Simulation summary

Compound  Space group  Case  experimental value  Theory  Result
L12 Fe3Pt  -  uniaxial [001] strain of -1%  unstrained Fe3Pt (Pm-3m): ordered moment 2.7 μB (for Fe)  DFT (LDA)  density of states within about 0.2 eV of the Fermi level 1.391 states/eV per atom; spin polarisation near the Fermi level -10.25 %; largest spin moment on one atom 2.370 μB
C5Si  P3m1, #156  -  -  GW (G₀W₀@PBEsol)  calculated band gap 2.3 eV